Computed values

PET-OMAD-S (machine-learned potential) gives Ti2Sn (space group I4/mmm) (remark: without LO-TO splitting) a highest zone-center phonon frequency of 266 cm-1. DFT-PBEsol predicts that Ca2Au2AsP (space group C2/m) has a volume of 21.0 Å³/atom. rVV10 gives H2AlBr5 (space group P1) a formation energy of -0.87 eV/atom. DFT-PBEsol gives YTa3Al8 (space group R3m) (at the lattice parameters of YZr3Al8) a resistivity from phonons at 300 K (in the basal plane) of 108.9 μΩ cm, a resistivity from phonons at 300 K (along c) of 117.9 μΩ cm, an electron-phonon coupling constant λ of 1.141 and an electrons' mean free path at 300 K of 2.758 nm. DFT-PBEsol predicts that CsK2TlCl4 (space group P2/m) ((001) in-plane biaxial strain of +1.6%) has a volume of 33.7 Å³/atom. DFT (r2SCAN) gives MgScTiCSn (space group Pmmm) (uniaxial strain ε = +2.25% along [010]) a lowest optical phonon at the zone centre (negative if imaginary) of 120.9 cm⁻¹. r²SCAN+SOC predicts that Au2HgPbTe4 (space group I-42m) (at the lattice parameters of Au2HgGeTe4) has a density of states within about 0.2 eV of the Fermi level of 0.258 states/eV per atom. PBEsol+SOC predicts that ScIrCoGa (space group F-43m) has a density of states within about 0.2 eV of the Fermi level of 0.281 states/eV per atom. DFT-PBEsol predicts that InBN2 (space group I-42d) has a formation energy of -0.41 eV/atom. DFT (r2SCAN) predicts that SrLa2Ga3 (space group P4/mmm) has a lowest optical phonon at the zone centre (negative if imaginary) of 52.67 cm⁻¹. DFT (r2SCAN) predicts that Al4P3As (space group Amm2) (biaxially strained by -4.5% in the (010) plane, cell otherwise fixed) has an energy relative to the unstrained cell of 61.61 meV/atom and a mean in-plane stress, positive in tension of -11.30 GPa. hybrid DFT (HSE06) predicts that WTi2ZrC4 (space group R3m) has a computed band gap of 0.00 eV. rVV10 gives ScBi3Se6 (space group R3m) a computed band gap of 0.51 eV. DFT (r2SCAN) predicts that Be2Cd3STe4 (space group Imm2) (at 8 GPa) has a mean electronic relative permittivity of 7.397 and a long-wavelength refractive index (mean over directions) of 2.720. hybrid DFT (HSE06) predicts that La4As3Sb (space group Cmmm) (remark: doubtful: it includes the strain energy of another functional's geometry) has a formation energy of -1.73 eV/atom. hybrid DFT (HSE06) predicts that Zn6SeTe5 (space group R3) has a computed band gap of 2.04 eV. DFT-PBEsol predicts that CaHg2Cd2S5 (space group Imm2) has a lowest optical phonon at the zone centre (negative if imaginary) of 20.91 cm⁻¹. PBEsol+SOC gives Au3AgCu2 (space group P4/mmm) a density of states within about 0.2 eV of the Fermi level of 0.290 states/eV per atom. WC predicts that Ga2BAs3 (space group I-4m2) (+1.5% biaxial strain in the (001) plane) has a computed smallest direct gap of 0.608 eV. MACE-MPA-0 (machine-learned potential) gives Pd3S (space group Cmcm) a lowest optical phonon at the zone centre (negative if imaginary) of 41.96 cm⁻¹. DFT (r2SCAN) gives BaMg2In2 (space group I4/mmm) (at the lattice parameters of BaMg2Au2) a lowest optical phonon at the zone centre (negative if imaginary) of 90.93 cm⁻¹. When unstrained SiC (cubic, F-43m) is measured, the smallest direct gap is 6.0 eV (300 K). DFT (LDA) gives 27R-silicon carbide (uniaxial strain ε = -1% along [0001]) a computed smallest direct gap of 3.135 eV. As measured, ZnCN2 (I-42d) has a band gap of 4.32 eV (indirect gap). DD-r²SCANH predicts that ZnCN2 (zinc cyanamide) (space group I-42d) has a computed band gap of 6.08 eV. SevenNet-0+D3(BJ) (machine-learned potential) gives MgS2O6 (space group R3) a bulk modulus of 20 GPa. B3PW91 predicts that TlPSSe2 (space group Immm) has a computed band gap of 2.56 eV. DFT-PBEsol gives Na7LiO4 (space group P-43m) (remark: doubtful) a hole mass (harmonic mean over directions) of 1.393 m_e. PET-OMat-S (machine-learned potential) gives InZnGa6 (space group P4/mmm) a lowest optical phonon at the zone centre (negative if imaginary) of 11.36 cm⁻¹. DFT (r2SCAN) predicts that Ga7As6N (space group I-4m2) has a density of 5.434 g/cm³, a mean distance to the nearest neighbour of 2.366 Å, a lattice constant a of 3.904 Å, a lattice constant c of 38.16 Å and a mean distance from the N site to its 4 nearest neighbours of 2.147 Å. In the lab, BP (F-43m) shows a smallest direct gap of 4.25 eV (film, photo- and electroreflectance). SCAN0 gives zinc-blende boron phosphide (space group F-43m) (uniaxial strain ε = -1.6% along [001]) a computed smallest direct gap of 5.097 eV, an energy relative to the unstrained cell of 3.354 meV/atom and a uniaxial stress, positive in tension of -5.734 GPa. DFT (LDA) predicts that In6AlAs6Sb (space group R3m) (remark: doubtful: it includes the strain energy of another functional's geometry) has a formation energy of -0.20 eV/atom. MS-B86bl gives InSnSb (space group F-43m) a volume of 32.0 Å³/atom. PET-OMAD-S (machine-learned potential) gives Mg2Si (space group Fm-3m) (+1.2% uniaxial strain along [001]) an energy relative to the unstrained cell of 0.914 meV/atom and a uniaxial stress, positive in tension of 1.168 GPa.